Calculated properties

Experimentally, MgAg2Zn (Fm-3m) has a = 6.452 Å (diffraction). MgAg2Zn (Fm-3m) was studied in DFT (PBEsol), where its lattice constant a equals 6.378 angstrom, its ρ_calc equals 7.818 g cm⁻³ and its mean nearest-neighbour (NN) spacing equals 2.762 angstrom.
Ru₄RhAl₅ (P4/mmm) was studied in optB88-vdW, where its formation energy from the elements equals -0.75 eV atom⁻¹.
ordered Cd₀.₅Hg₀.₂₅Mg₀.₂₅S₀.₂₅Se₀.₇₅ (Pm) was studied in hybrid DFT (HSE06), where its alloy formation enthalpy from the Pm parent compounds Cd₃MgSSe₃ and Hg₃MgSSe₃ equals 2.519 meV/atom.
Within DFT (r2SCAN), VWIr₂ (Cmmm) is found to have a λep of 0.640 and an electron MFP at room temperature of 5.775 nm.
PbSi7C8 (P-4m2) was studied in DFT (r2SCAN), where its ρ_calc equals 4.651 g cm⁻³, its mean nearest-neighbour (NN) spacing equals 1.916 angstrom, its lattice constant a equals 3.149 angstrom, its c lattice constant equals 18.00 angstrom and its ⟨dNN⟩ (Pb site, 4-fold coordination) equals 2.204 angstrom.
TiPtCoAl (F4̄3m) was studied in DFT (PBEsol) (remark: not the ground state; without LO-TO splitting), where its highest optical phonon frequency at Γ equals 307 cm-1.
LaY₂Si₆ (R3̄m) was studied in PET-OMat-S (machine-learned potential), where its formation energy from the elements equals -0.57 eV atom⁻¹.
CoPtNi₂N (P4/mmm) was studied in DFT (PBEsol) (remark: not the ground state), where its net magnetization equals 0.00 μB per atom.